Hg4Te2SeS [I-42m, #121]; r2SCAN+rVV10; percent a-axis strain at 1% volumetric strain: 0.32; percentage change in lattice constant c for a volume change of 1%: 0.36
Gd2WO6 [P212121, #19]; r²SCAN; lattice vibrational free energy at 50 K: 63 meV/atom; lattice vibrational free energy at 100 K: 61 meV/atom; lattice vibrational free energy at 200 K: 50 meV/atom; lattice vibrational free energy at 298 K: 32 meV/atom; lattice vibrational free energy at 600 K: -62 meV/atom; lattice vibrational free energy at 1000 K: -242 meV/atom
D022 TaNi3, Ni 2p, reference: NiAl, in space group 221; r²SCAN; Fermi-level-referenced binding energy (BE): 852.71 eV; XPS chemical shift: -0.09 eV; ΔBE (initial-state contribution): 0.08 eV; relaxation contribution to the binding energy shift: -0.18 eV
Cs2CaF4 [I4/mmm]; r²SCAN; √⟨u_c²⟩ of Cs at 298 K: 0.126 Å; r.m.s. amplitude of thermal vibration of Cs transverse to the c-axis at T = 298 K: 0.141 Å; √⟨u_c²⟩ of Ca at 298 K: 0.111 Å; r.m.s. amplitude of thermal vibration of Ca transverse to the c-axis at T = 298 K: 0.091 Å; √⟨u_c²⟩ of F at 298 K: 0.147 Å; r.m.s. amplitude of thermal vibration of F transverse to the c-axis at T = 298 K: 0.155 Å
cubic perovskite CsCdF3 [Pm-3m, #221]; r²SCAN; mean atomic volume: 17.9 Å³ per atom
KAg2PS4 [I-42m, #121]; r²SCAN; mean atomic volume: 22.7 Å³ per atom; vs experimental value: volume = 22.56 Å³/atom (diffraction)
MnS2 [P-3m1, #164], 300 K; r2SCAN+rVV10; ω at 50% κph accumulation (100 nm grains): 117 cm^-1; ω at 90% κph accumulation (100 nm grains): 191 cm^-1
SiOF2 [Pnna, #52], p-type carriers; HSE06 + spin-orbit coupling (remark: The holes are so heavy that they may hop rather than move in bands, which the calculation assumes); (S²σ/τ)_max at room temperature: 9.2 ×10¹⁰ W/(m K² s); (S²σ/τ)_max at T = 600 K: 15 ×10¹⁰ W/(m K² s); (S²σ/τ)_max at T = 900 K: 18 ×10¹⁰ W/(m K² s)
PdSn4 [Ccce, #68]; r²SCAN; max. phonon frequency: 157 cm^-1; average phonon frequency: 98 cm^-1; Debye temp. (from avg. phonon frequency): 188 K; largest gap in the vibrational density of states (VDOS): 0 cm^-1; ZPVE: 18.2 meV/atom; mass-specific isochoric heat capacity at 298 K: 0.210 J g⁻¹ K⁻¹; vs experimental value: Debye temperature = 206 K (orthorhombic Ccca, single crystal, calorimetric, low-temperature specific heat)
Ag2Cr2SbS6 [C2/m, #12], 300 K; r²SCAN; cutoff frequency for 50% of the phonon heat transport: 69 cm^-1; cutoff frequency for 90% of the phonon heat transport: 157 cm^-1
BeSnN2 [Pna21, #33]; r²SCAN; formation energy: -0.46 eV/atom
chalcopyrite ZnSiP2 [I-42d, #122], conduction-band electrons; HSE06 + spin-orbit coupling; (S²σ/τ)_max at room temperature: 11 ×10¹⁰ W/(m K² s); (S²σ/τ)_max at T = 600 K: 32 ×10¹⁰ W/(m K² s); (S²σ/τ)_max at T = 900 K: 59 ×10¹⁰ W/(m K² s)
IrPTe [P21/c, #14]; r²SCAN; lattice vibrational free energy at 50 K: 41 meV/atom; lattice vibrational free energy at 100 K: 39 meV/atom; lattice vibrational free energy at 200 K: 24 meV/atom; lattice vibrational free energy at 298 K: 0.0 meV/atom; lattice vibrational free energy at 600 K: -115 meV/atom; lattice vibrational free energy at 1000 K: -325 meV/atom
RhSbP [P21/c, #14], 600 K; r²SCAN; cutoff frequency for 50% of the phonon heat transport: 66 cm^-1; cutoff frequency for 90% of the phonon heat transport: 125 cm^-1
GaZrSbO6 [P42nm, #102]; r²SCAN; √⟨u_c²⟩ of O at 298 K: 0.066 Å; r.m.s. amplitude of thermal vibration of O transverse to the c-axis at T = 298 K: 0.077 Å
ZnAl2Te4 [P-42m, #111]; r2SCAN+rVV10 and r2SCAN; single-crystal elastic constant C11: 60.9 GPa; single-crystal elastic constant C12: 35.6 GPa; single-crystal elastic constant C13: 29.0 GPa; single-crystal elastic constant C33: 60.8 GPa; single-crystal elastic constant C44: 30.8 GPa; single-crystal elastic constant C66: 36.6 GPa
SrGa2P2 [R-3m, #166]; r²SCAN; position of the strongest infrared absorption band: 292 cm^-1; integrated intensity of the strongest infrared absorption band: 1562 km/mol; total IR intensity: 2330 km/mol; frequency of the highest polar LO mode: 345 cm^-1
Mo2Se3S [P3m1]; r2SCAN + spin-orbit coupling (remark: The undoped crystal's own electrons and holes change the coefficient by 10 μV/K or more up to 10¹⁹ per cm³ at 900 K, and the second set's often at heavier doping and lower temperature too. Those values hang on the gap, and on giving electrons and holes the same relaxation time. r2SCAN usually makes a gap too narrow. HSE06 gives these bands a gap of 1.19 eV); intrinsic electrical conductivity divided by the relaxation time at 600 K: 0.0021 ×10¹⁸ per Ω m s; intrinsic electrical conductivity divided by the relaxation time at 900 K: 0.056 ×10¹⁸ per Ω m s
Mg2Cd3Se5 [I-4m2], at 300 K; r2SCAN+rVV10; percentage ratio of third-order to harmonic forces under classical thermal sampling: 23; 100 × τ_4ph⁻¹/τ_total⁻¹ for heat-carrying modes: 25; off-diagonal contribution to lattice thermal conductivity in percent: 2
CaTi2SnO6 [Amm2, #38], 600 K; r²SCAN; lattice thermal conductivity κL: 3.0 W/m-K; monoisotopic lattice thermal conductivity: 3.0 W/m-K; lattice thermal conductivity of a polycrystal with 100 nm grains: 2.7 W/m-K; lattice thermal diffusivity (D_lat): 1.0 mm²/s; volumetric heat capacity at constant volume: 3.00 MJ/(m³ K); heat-capacity-weighted anharmonic phonon linewidth as a percentage of frequency: 5.7
LaInTeO6 [P312, #149], conduction-band electrons; r2SCAN + spin-orbit coupling; (S²σ/τ)_max at room temperature: 2.9 ×10¹⁰ W/(m K² s); (S²σ/τ)_max at T = 600 K: 7.8 ×10¹⁰ W/(m K² s); (S²σ/τ)_max at T = 900 K: 13 ×10¹⁰ W/(m K² s)
AgMg2GaS4 [I-42m, #121], conduction-band electrons; r2SCAN + spin-orbit coupling; thermopower S with 1e+18 carriers/cm³ at 900 K: -460 μV/K; thermopower S with 1e+19 carriers/cm³ at 900 K: -266 μV/K; thermopower S with 1e+20 carriers/cm³ at 900 K: -105 μV/K
1T-HfTe2 [P-3m1]; r2SCAN + spin-orbit coupling (remark: The undoped crystal's own electrons and holes change the coefficient by 10 μV/K or more up to 10²⁰ per cm³ at 300 K, up to 10²⁰ at 600 K and up to 10²¹ at 900 K, and the second set's often at heavier doping and lower temperature too. Those values, of which some even have their sign reversed, hang on the overlap, and on giving electrons and holes the same relaxation time. r2SCAN can close a real gap. HSE06 gives these bands no gap); ratio of a-axis electrical conductivity to relaxation time at room temperature without doping: 73 ×10¹⁸ per Ω m s; ratio of a-axis electrical conductivity to relaxation time at 600 K without doping: 78 ×10¹⁸ per Ω m s; ratio of a-axis electrical conductivity to relaxation time at 900 K without doping: 85 ×10¹⁸ per Ω m s; σcc/τ at zero doping and T = 300 K: 17 ×10¹⁸ per Ω m s; σcc/τ at zero doping and T = 600 K: 18 ×10¹⁸ per Ω m s; σcc/τ at zero doping and T = 900 K: 19 ×10¹⁸ per Ω m s
Ga2AlAsTe3 [Cm, #8]; r2SCAN+rVV10 and r2SCAN; Fröhlich polaron coupling constant for holes: 0.389; Eb (hole polaron): 10 meV; mean energy of the longitudinal polar phonons: 25 meV
Nb2MoSn [P42/mmc]; PBEsol + spin-orbit coupling; bulk resistivity at room temperature: 95.0 μΩ·cm
Zr5ZnSb3 [P63/mcm, #193]; r²SCAN; temperature coefficient of resistivity at room temperature: 0.36 % per K; resistivity ρ at T = 77 K: 7.5 μΩ·cm; electrical resistivity ρ at room temperature of a 8 nm wire oriented along the most favourable of the three axes: 57 μΩ·cm; 300 K current-weighted mean free path of conduction electrons: 6.3 nm; Drude momentum relaxation time at room temperature: 16 fs; κe (Wiedemann–Franz, 300 K): 15 W/m-K
pyrochlore Y2Ti2O7; r²SCAN; position of the strongest Raman peak: 307 cm^-1; percentage share of the strongest Raman line in the spectrum's area: 64; Raman scattering efficiency S of the strongest mode: 640 ×10⁻⁹ per cm per sr; total Raman efficiency S_tot: 990 ×10⁻⁹ per cm per sr; average electronic dielectric constant: 5.38
GaTaO4 [C2/m], electrons; r2SCAN + spin-orbit coupling; thermopower S with 1e+18 carriers/cm³ at room temperature: -584 μV/K; thermopower S with 1e+19 carriers/cm³ at room temperature: -387 μV/K; thermopower S with 1e+20 carriers/cm³ at room temperature: -198 μV/K; thermopower S with 1e+21 carriers/cm³ at room temperature: -58 μV/K
AgCrF6 [P-1], at 300 K; r2SCAN+U; cutoff frequency for 50% of the phonon heat transport: 47 cm^-1; cutoff frequency for 90% of the phonon heat transport: 172 cm^-1
SrAgSF [P4/nmm, #129], p-type carriers; r2SCAN + spin-orbit coupling; thermopower S with 1e+18 carriers/cm³ at room temperature: 652 μV/K; thermopower S with 1e+19 carriers/cm³ at room temperature: 453 μV/K; thermopower S with 1e+20 carriers/cm³ at room temperature: 256 μV/K; thermopower S with 1e+21 carriers/cm³ at room temperature: 74 μV/K
inverse spinel MgGa2O4 [Imma, #74], p-type carriers; r2SCAN + spin-orbit coupling; thermopower S with 1e+18 carriers/cm³ at room temperature: 673 μV/K; thermopower S with 1e+19 carriers/cm³ at room temperature: 475 μV/K; thermopower S with 1e+20 carriers/cm³ at room temperature: 281 μV/K; thermopower S with 1e+21 carriers/cm³ at room temperature: 120 μV/K
LaY3N4 [P2/c, #13]; r²SCAN (remark: has imaginary modes); ε_inf: 10.3; refraction index: 3.21; Δn: 0.058; reflectance in the transparent region below the gap: 0.275; electronic polarizability: 22.6 Å³ per formula unit; frequency of the highest polar LO mode: 552 cm^-1